First-principles data

DFT-PBE predicts that Fe2P-type NiCoP has a formation energy from the elements of -0.50 eV/atom. DFT-PBEsol predicts that a (001)-oriented surface of tin disulfide (SnS2) (No. 227) (7.8 Å film) has a CBM depth below vacuum of 5.00 eV. Experiment gives SnS2 (2H polytype, hexagonal layered, P-3m1) an electron affinity of 4.16 eV (single crystal, (001) face, 300 K, IPES and XPS secondary electron cut-off). BLYP gives Ti2SiGe (No. 31) a theoretical band gap of 0.00 eV. MACE-MPA-0 (machine-learned potential) gives YMn6SnGe5 (P-6m2) a formation energy from the elements of -0.31 eV/atom.